Simulation summary

Calculations on half-Heusler YPdBi (ε_[110] = +3%, uniaxial) with GGA-PBE yield a ρ of 8.727 g/cm³, a mean distance to the closest neighbouring atom of 2.897 Å, a shortest Bi nearest-neighbour distance of 2.897 Å, a maximum distance from Bi to its first-shell neighbors of 2.951 Å and a mean lateral strain ε<sub>lat</sub> of -0.805 %.
With GGA-PBEsol, we obtain for wurtzite MgSe [P6<sub>3</sub>mc] a ρ of 3.280 g/cm³, a mean distance to the closest neighbouring atom of 2.569 Å, a lattice constant a of 4.220 Å, a unit-cell edge length c of 6.781 Å and an average nearest-neighbor distance at the 4-coordinate Mg site of 2.571 Å. As measured, it has a = 4.145, c = 6.723 Å (hexagonal). As measured, MgSe (rock salt, Fm-3m) has a density of 4.21 g/cm³.
Calculations on L12-ordered CoPd<sub>3</sub> (pressurized to 4 GPa) with GGA-PBEsol yield a ρ of 11.68 g/cm³, a mean distance to the closest neighbouring atom of 2.669 Å and a minimum Pd–neighbor distance d<sub>min</sub> of 2.669 Å.
With GGA-PBEsol, we obtain for tetragonal La<sub>2</sub>ScAlO<sub>6</sub> [I4/m] a ρ of 6.246 g/cm³, a mean distance to the closest neighbouring atom of 2.030 Å, a lattice constant a of 5.494 Å, a unit-cell edge length c of 7.852 Å and an average nearest-neighbor distance at the 6-coordinate Sc site of 2.061 Å.
Calculations on hexagonal Ba<sub>2</sub>Cu<sub>2</sub>CS [P-6m2] with r²SCAN yield a ρ of 5.947 g/cm³, a mean distance to the closest neighbouring atom of 2.525 Å, a lattice constant a of 3.974 Å, a unit-cell edge length c of 9.103 Å and an average nearest-neighbor distance at the 3-coordinate Cu site of 2.294 Å.
With GGA-PBE, we obtain for trigonal Hg<sub>8</sub>SSe<sub>4</sub>Te<sub>3</sub> [P3m1] a ρ of 7.438 g/cm³, a mean distance to the closest neighbouring atom of 2.734 Å, a lattice constant a of 4.513 Å, a unit-cell edge length c of 29.57 Å and an average nearest-neighbor distance at the 4-coordinate Hg site of 2.769 Å.
With GGA-PBEsol, we obtain for Ca2HfZrO6 [Fm-3m] a ρ of 5.445 g/cm³, a mean distance to the closest neighbouring atom of 2.204 Å, a lattice constant a of 8.163 Å and an average nearest-neighbor distance at the 12-coordinate Ca site of 2.886 Å.
Calculations on monoclinic Cd<sub>5</sub>Ge<sub>3</sub>O<sub>8</sub> [Cm] with rVV10 yield a ρ of 5.443 g/cm³, a mean distance to the closest neighbouring atom of 2.015 Å, a lattice constant a of 6.196 Å, a unit-cell edge length b of 6.146 Å, a unit-cell edge length c of 14.55 Å and a conventional unit-cell parameter β of 90.83 degrees.
With GGA-PBEsol, we obtain for monoclinic Ge<sub>3</sub>Hf<sub>3</sub>N<sub>8</sub> [Pm] a ρ of 7.128 g/cm³, a mean distance to the closest neighbouring atom of 1.902 Å, a lattice constant a of 8.274 Å, a unit-cell edge length b of 3.255 Å, a unit-cell edge length c of 8.315 Å and a conventional unit-cell parameter β of 115.8 degrees.
With GGA-PBEsol, we obtain for cubic FeRu [Pm-3m] (remark: not the ground state) a ρ of 10.53 g/cm³, a mean distance to the closest neighbouring atom of 2.524 Å, a lattice constant a of 2.914 Å and an average nearest-neighbor distance at the 8-coordinate Ru site of 2.524 Å.
Calculations on cubic YPb<sub>2</sub>PS<sub>6</sub> [Fm-3m] with GGA-PBEsol yield a ρ of 5.567 g/cm³, a mean distance to the closest neighbouring atom of 2.471 Å, a lattice constant a of 9.535 Å and an average nearest-neighbor distance at the 6-coordinate Y site of 2.569 Å.
Calculations on rhombohedral NaBiO<sub>2</sub> [R-3m] with GGA-PBE yield a ρ of 5.632 g/cm³, a mean distance to the closest neighbouring atom of 2.216 Å, a lattice constant a of 3.662 Å, a unit-cell edge length c of 20.10 Å and a minimum Bi–neighbor distance d<sub>min</sub> of 2.435 Å.
Calculations on cubic K<sub>2</sub>CuPCl<sub>6</sub> [Fm-3m] with GGA-PBEsol yield a ρ of 2.811 g/cm³, a mean distance to the closest neighbouring atom of 2.617 Å, a lattice constant a of 9.693 Å and an average nearest-neighbor distance at the 6-coordinate P site of 2.412 Å.
Calculations on Hf2As2S [P-3m1] with GGA-PBE yield a ρ of 7.393 g/cm³, a mean distance to the closest neighbouring atom of 2.630 Å, a lattice constant a of 3.750 Å, a unit-cell edge length c of 9.940 Å and an average nearest-neighbor distance at the 4-coordinate As site of 2.884 Å.
Calculations on tetragonal LaPbAlTiO<sub>6</sub> [P4<sub>2</sub>/mmc] with r²SCAN yield a ρ of 7.436 g/cm³, a mean distance to the closest neighbouring atom of 2.081 Å, a lattice constant a of 5.445 Å and a unit-cell edge length c of 7.788 Å.
Calculations on orthorhombic BaSnHf<sub>2</sub>O<sub>6</sub> [Pmm2] with GGA-PBEsol yield a ρ of 8.327 g/cm³, a mean distance to the closest neighbouring atom of 2.151 Å, a lattice constant a of 4.127 Å, a unit-cell edge length b of 8.252 Å, a unit-cell edge length c of 4.152 Å and an average nearest-neighbor distance at the 4-coordinate Sn site of 2.392 Å.
With GGA-PBEsol, we obtain for rhombohedral Ga<sub>2</sub>B<sub>2</sub>PSb<sub>3</sub> [R3m] a ρ of 5.535 g/cm³, a mean distance to the closest neighbouring atom of 2.256 Å, a lattice constant a of 3.867 Å, a unit-cell edge length c of 38.74 Å and an average nearest-neighbor distance at the 4-coordinate B site of 2.290 Å.
Calculations on orthorhombic PbZrS<sub>3</sub> [Pnma] with GGA-PBE yield a ρ of 5.206 g/cm³, a mean distance to the closest neighbouring atom of 2.592 Å, a lattice constant a of 9.346 Å, a unit-cell edge length b of 3.814 Å, a unit-cell edge length c of 14.12 Å and an average nearest-neighbor distance at the 6-coordinate Zr site of 2.584 Å. Experiment gives it a = 9.013, b = 3.766, c = 13.924 Å (diffraction, on the paper's own axes).
With GGA-PBEsol, we obtain for orthorhombic FeSO<sub>4</sub> [Cmcm] a ρ of 3.784 g/cm³, a mean distance to the closest neighbouring atom of 1.576 Å, a lattice constant a of 5.376 Å, a unit-cell edge length b of 8.015 Å, a unit-cell edge length c of 6.188 Å and an average nearest-neighbor distance at the 2-coordinate S site of 1.473 Å. Experiment gives FeSO4 (Cmcm) a density of 3.65 g/cm³ (α, CrVO4 type, powder, X-ray density).
Calculations on Cu3Au-type CdPt<sub>3</sub> with GGA-PBE yield a ρ of 17.57 g/cm³, a mean distance to the closest neighbouring atom of 2.857 Å, a lattice constant a of 4.040 Å and an average nearest-neighbor distance at the 12-coordinate Cd site of 2.857 Å. When it is measured, a = 3.977 Å (α', ordered Cu3Au type).
Calculations on CuAl [Pm-3m] with GGA-PBEsol yield a ρ of 5.811 g/cm³, a mean distance to the closest neighbouring atom of 2.561 Å, a lattice constant a of 2.958 Å and an average nearest-neighbor distance at the 8-coordinate Cu site of 2.561 Å. In experiments on CuAl (body-centered orthorhombic), the density is 5.13 g/cm³.
Calculations on rhombohedral IrPt [R-3m] with r²SCAN yield a ρ of 21.74 g/cm³, a mean distance to the closest neighbouring atom of 2.744 Å, a lattice constant a of 2.767 Å, a unit-cell edge length c of 13.38 Å and a minimum Pt–neighbor distance d<sub>min</sub> of 2.744 Å.
Calculations on GdNi3B [Pm-3m] with GGA-PBEsol yield a ρ of 9.013 g/cm³, a mean distance to the closest neighbouring atom of 2.159 Å, a lattice constant a of 3.988 Å and an average nearest-neighbor distance at the 2-coordinate Ni site of 1.994 Å.
With GGA-PBEsol, we obtain for tetragonal Eu<sub>2</sub>CoAg [P4/mmm] (remark: doubtful) a ρ of 8.933 g/cm³, a mean distance to the closest neighbouring atom of 2.996 Å, a lattice constant a of 3.424 Å, a unit-cell edge length c of 7.463 Å and an average nearest-neighbor distance at the 13-coordinate Eu site of 3.192 Å.